According to r2SCAN, gallium aluminum antimonide (GaAl₂Sb₃) in P3m1, no. 156 has a calculated smallest direct gap of 0.753 eV.

At the PET-OMat-S (machine-learned potential) level, SnGe5Si2 in P3m1 (-1.5% uniaxial strain along [0001]) shows an average volume per atom of 24 Å^3/atom.

According to PBE, gadolinium copper oxide (Gd₂CuO₄) in I4/mmm, no. 139 ((001)-plane biaxial strain: -1.5%) has a maximum local spin moment of 6.766 μB, a strain energy E_s of 7.874 meV atom⁻¹ and a mean in-plane stress (negative in compression) of -6.217 GPa.

According to PBE, CO₂Ti₂ in I-4m2, no. 119 (remark: doubtful: it relaxed to a cell whose proportions differ from the given one's by over 8%) has an average volume per atom of 14 Å^3/atom.

According to PBE, B2 CuTi (fixed TiRu cell) has an electronic density of states near the Fermi level (within about 0.2 eV) of 0.770 states/eV per atom, a Fermi velocity averaged over the Fermi surface of 3.057 10⁵ m/s, a near-E_F spin polarization of -4.97 %, a G_H of 44.86 GPa, an isotropic Young's modulus in the Voigt–Reuss–Hill (VRH) scheme of 120.8 GPa and an elastic tensor component C11 of 162.7 GPa. As measured, unstrained CuTi (amorphous) has a Young's modulus of 98.6 GPa.

At the BLYP level, beta-As₂Th shows an average volume per atom of 26 Å^3/atom. When it is measured, the volume is 23.86 Å³/atom (diffraction).

At the SCAN level, a two-dimensional crystal of GeSc₂SeTe₃ (remark: doubtful) shows an ionisation energy of 5.9 eV.

At the PBEsol level, spinel CdIn₂S₄ shows a formation energy of -0.7 eV/atom.

According to LDA, Ni2GaAs in Pmn21 (+1% uniaxial strain along [010]) has an electronic density of states near the Fermi level (within about 0.2 eV) of 0.398 states/eV per atom.

At the rigid-ion Morse (force field) level, Mg2TiSiO6 in R3 (remark: without LO-TO splitting) shows a top zone-centre optical mode of 857 cm^-1.

According to PET-OMAD-S+D3(BJ) (machine-learned potential), ordered Hg₀.₅Zn₀.₅Se₀.₅Te₀.₅ in R3m, no. 160 ((0001)-plane biaxial strain: +2.4%) has a lowest zone-centre optic mode frequency (negative when imaginary) of 25.73 cm^-1.

At the LDA level, fcc Pt shows an elastic tensor component C44 of 80.47 GPa. In experiments on it, the C44 is 76.5 GPa (fcc).

At the LAK level, titanium tantalum oxide (TiTaO₄) in I-4m2, no. 119 shows a total magnetic moment per atom of 0.1 μ_B/atom.

According to HSE06@PBE, ordered Ge₀.₁₂₅Si₀.₈₇₅ in I-42m, no. 121 has a calculated smallest direct gap of 1.260 eV.

At the MACE-MPA-0 (machine-learned potential) level, LaPdInO4 in I4mm (remark: without LO-TO splitting) shows a top zone-centre optical mode of 591 cm^-1.

According to PBE, C15 Cu₂Mg has an electronic density of states near the Fermi level (within about 0.2 eV) of 0.414 states/eV per atom.

According to PBE, the Fe-Ni-Bi compound Fe₄NiBi₂ in I4/mcm, no. 140 has a total magnetic moment per atom of 1.6 μ_B/atom.

At the PBEsol level, niobium molybdenum nitride (NbMoN₂) in P-3m1, no. 164 shows a formation energy of -0.9 eV/atom.

According to PBE, titanium niobium oxide (TiNbO₄) in I-4m2, no. 119 ((001)-plane biaxial strain: +1.2%) has an average volume per atom of 13 Å^3/atom.

According to r2SCAN, O₆SiSn₂Zr in Amm2, no. 38 (fixed Ge₂ZrSiO₆ cell) has a CBM effective mass of 0.41 m_e.

According to PET-MAD-S 1.6 (machine-learned potential), HfZrO4 in Pmmn has an average volume per atom of 11 Å^3/atom.

At the AM05 level, tantalum vanadium sulfide (Ta₃VS₁₀) in Amm2, no. 38 (remark: doubtful) shows a harmonic average of the effective mass of holes over crystal directions of 0.746 m_e.

At the PBE+U level, Gd2Fe5B2C2 in C2/m shows a formation energy of -0.2 eV/atom.

According to LDA, AuBiK₅P in P6₃mc, no. 186 has a calculated smallest direct gap of 0.458 eV.